Computed values

With PBE, we obtain for PdNi3 (space group R-3m) (spins ferromagnetic) an electronic density of states near the Fermi level (within about 0.4 eV) of 1.552 states/eV per atom, a spin polarisation of the electronic states near the Fermi level of -64.49 % and a largest atomic spin magnetic moment of 0.754 Bohr magnetons.
With PBE, we obtain for WTaAg2 intermetallic (space group Imm2) (at 12 GPa) a computed bandgap energy of 0.00 eV.
Calculations on HfTi3O8 (hafnium titanium oxide) (space group Pm) (-2% (001) biaxial strain) with SCAN (remark: doubtful) yield a hole conductivity effective mass (directional harmonic mean) of 3.760 m₀.
Calculations on Cu3Mn (space group Pmmm) (+3% biaxial strain in the (001) plane) with PBEsol (remark: doubtful) yield an energy difference ΔE with respect to the unstrained lattice of 15.73 meV atom⁻¹.
Calculations on IrPtSi2 (iridium platinum silicide) (space group Pmn2_1) with PBE yield a V/N of 14.9 A^3/atom.
Calculations on Zr2SSe2Te (space group P3m1) with LDA (remark: doubtful: it includes the strain energy of another functional's geometry) yield an E_f of -1.17 eV/atom.
With PBE, we obtain for K5LiF6 (potassium lithium fluoride) (space group P-3m1) an electron band mass of 0.57 m₀.
Calculations on Ga3AlS6 (space group R3) with MACE-MPA-0 (machine-learned potential) (remark: without LO-TO splitting) yield an ω_max(Γ) of 340 cm⁻¹.
In the lab, GaAs (F-43m) shows a shear modulus of 46.6 GPa and a Young's modulus of 116 GPa. With PBE, we obtain for wurtzite gallium arsenide (space group P6_3mc) an isotropic shear modulus μ (Hill approximation) of 39.86 GPa, a Young's modulus E in the Hill approximation of 97.83 GPa and an energy relative to zinc blende of 12.91 meV atom⁻¹.
Calculations on In3P2As (space group P3m1) (-1.5% biaxial strain in the (0001) plane, other dimensions held) with HSE06 yield a computed bandgap energy of 1.10 eV.
Calculations on Ta3Ru2Rh2Co5 (space group Pmm2) (+3% biaxial strain in the (001) plane) with MACE-MPA-0 (machine-learned potential) yield an energy difference ΔE with respect to the unstrained lattice of 20.79 meV atom⁻¹ and a direction-averaged in-plane stress σ_ip (positive for tension) of 7.377 GPa.
With HSE06, we obtain for a freestanding sheet of Ga2SeS (+2% uniaxial strain along the shortest lattice vector) (remark: doubtful) an E_vac − E_VBM of 6.42 eV.
As measured, Cd (P63/mmc) has a volume of 21.59 Å³/atom (diffraction). Calculations on fcc cadmium with PET-OMat-S (machine-learned potential) yield a V/N of 22.7 A^3/atom.
With AM05, we obtain for Fe3Ir4Ni2Si3 (space group P-3m1) a net magnetic moment μ of 0.86 μB/atom.
With PBE, we obtain for perovskite Ti3AlC (at 6 GPa) an electronic density of states near the Fermi level (within about 0.2 eV) of 0.551 states/eV per atom.
Calculations on Pb3HfTi2O9 (space group Cmmm) (at 2 GPa) with LDA yield a hole conductivity effective mass (directional harmonic mean) of 0.428 m₀.
With BLYP, we obtain for CoVSe4 (cobalt vanadium selenide) (space group Cmmm) (at 2.5 GPa) an electronic density of states near the Fermi level (within about 0.2 eV) of 1.052 states/eV per atom.
With SevenNet-l3i5 (machine-learned potential), we obtain for Ga4AsBi3 (space group Amm2) an isotropic shear modulus μ (Hill approximation) of 13.15 GPa and a Young's modulus E in the Hill approximation of 34.92 GPa.
Calculations on ScInN2 (space group P4/mmm) (at 4.5 GPa) with SevenNet-0 (machine-learned potential) (remark: without LO-TO splitting) yield an ω_max(Γ) of 460 cm⁻¹.
With PBE, we obtain for Cd5Se2Te3 (space group R3m) a computed direct band gap of 0.156 eV.
Experiment gives ZrTiO4 (alloy, Pbcn) a band gap of 3.65 eV (diffuse reflectance at room temperature). With r²SCAN, we obtain for ZrTiO4 (space group Pmn21) a computed direct band gap of 3.869 eV.
With SevenNet-l3i5 (machine-learned potential), we obtain for Li3Co2VO6 (lithium cobalt vanadium oxide) (space group C2/m) (-2% strain applied along the [010] axis) an energy difference ΔE with respect to the unstrained lattice of 1.570 meV atom⁻¹ and a uniaxial tensile stress (negative in compression) of -2.949 GPa.
Calculations on Pb2HfRuO6 (lead hafnium ruthenium oxide) (space group P4/mmm) with r²SCAN (remark: doubtful: it includes the strain energy of another functional's geometry) yield an E_f of -1.90 eV/atom.
With PET-OMat-S (machine-learned potential), we obtain for spinel MgRh2O4 (space group Fd-3m) (-1% strain applied along the [001] axis) an energy difference ΔE with respect to the unstrained lattice of 0.459 meV atom⁻¹ and a uniaxial tensile stress (negative in compression) of -1.229 GPa.